First-principles data

* Ba₂AgSbO₆ in I4/m, tetragonal, hole transport: r²SCAN + SOC (remark: The undoped crystal's own electrons and holes change the coefficient by 10 μV/K or more up to 10¹⁸ per cm³ at 600 K and up to 10²⁰ at 900 K, and the second set's often at heavier doping and lower temperature too. Those values, of which some even have their sign reversed, hang on the gap, and on giving electrons and holes the same relaxation time. r2SCAN usually makes a gap too narrow. HSE06 gives these bands a gap of 1.86 eV) Seebeck coefficient at 300 K and a carrier concentration of 1e+18 cm⁻³ 759 μV K⁻¹, Seebeck coefficient at 300 K and a carrier concentration of 1e+19 cm⁻³ 561 μV K⁻¹, Seebeck coefficient at 300 K and a carrier concentration of 1e+20 cm⁻³ 366 μV K⁻¹, Seebeck coefficient at 300 K and a carrier concentration of 1e+21 cm⁻³ 189 μV K⁻¹
* tetragonal hafnium dihydride: r²SCAN + SOC (remark: The undoped crystal's own electrons and holes change the coefficient by 10 μV/K or more up to 10²¹ per cm³ at 300 K, up to 10²¹ at 600 K and up to 10²¹ at 900 K, and the second set's often at heavier doping and lower temperature too. Those values, of which some even have their sign reversed, hang on the overlap, and on giving electrons and holes the same relaxation time. r2SCAN can close a real gap. HSE06 gives these bands no gap) thermoelectric power of the undoped crystal at 300 K with density-of-states scattering -9 μV K⁻¹, thermoelectric power of the undoped crystal at 600 K with density-of-states scattering -22 μV K⁻¹, thermoelectric power of the undoped crystal at 900 K with density-of-states scattering -30 μV K⁻¹
* Nb₂O₂F₃ in C2/c, monoclinic: r2SCAN (remark: without LO-TO splitting) highest phonon wavenumber at q = 0 (without LO–TO splitting) 749 1/cm; vs measured: highest zone-centre phonon = 786 cm⁻¹ (single crystal, 90 K, Raman scattering)
* Ti₃O₅(OH)₂ (hydrogen trititanate) in C2/m, monoclinic, n-type conduction: HSE06 + SOC Seebeck coefficient at 600 K and a carrier concentration of 1e+18 cm⁻³ -732 μV K⁻¹, Seebeck coefficient at 600 K and a carrier concentration of 1e+19 cm⁻³ -534 μV K⁻¹, Seebeck coefficient at 600 K and a carrier concentration of 1e+20 cm⁻³ -335 μV K⁻¹, Seebeck coefficient at 600 K and a carrier concentration of 1e+21 cm⁻³ -137 μV K⁻¹